Calculated properties

Q: What does DFT (PBEsol) give for ordered In1.5Ga1.5N2As (space group P3m1)?
A: The formation enthalpy is -0.03 eV atom⁻¹.

Task: estimate the DFT (r2SCAN) result for CuIrNbW (space group Pmm2).
Answer: formation enthalpy -0.11 eV atom⁻¹

Q: What does DFT (r2SCAN) give for ordered BeSiP1.5As0.5 (space group C2)?
A: The formation enthalpy is -0.41 eV atom⁻¹.

Task: estimate the DFT (PBEsol) result for Co3Ga4Ti (space group P4/mmm).
Answer: formation enthalpy -0.38 eV atom⁻¹

Q: What does hybrid DFT (HSE06) give for F3NbRb (space group Pm-3m) (remark: doubtful: the cells may be in different spin or electronic states, so their differences needn't come from the stated change)?
A: The formation enthalpy is -2.06 eV atom⁻¹.

Q: What does DFT (PBEsol) give for AlIn3NPSb2 (space group Pm)?
A: The formation enthalpy is -0.07 eV atom⁻¹.

When MoB (I41/amd) is measured, the formation enthalpy is -104 kJ/mol (at 298 K).
Task: estimate the DFT (r2SCAN) result for MoB (space group I41/amd).
Answer: formation enthalpy -0.53 eV atom⁻¹

Q: What does DFT-LDA give for ordered GeSe0.5Te0.5 (space group R-3m)?
A: The formation enthalpy is -0.13 eV atom⁻¹.

Task: estimate the DFT (PBEsol) result for Cu3S2Te2Ti (space group Cmm2).
Answer: formation enthalpy -0.49 eV atom⁻¹

Task: estimate the r2SCAN+SOC result for CaGePt (space group Imm2).
Answer: formation enthalpy -0.95 eV atom⁻¹

Task: estimate the DFT (PBEsol) result for BaSrSn2Te4 (space group P2/m).
Answer: formation enthalpy -0.97 eV atom⁻¹

Q: What does DFT (PBEsol) give for Be2MgTe3 (space group Cc)?
A: The formation enthalpy is -0.47 eV atom⁻¹.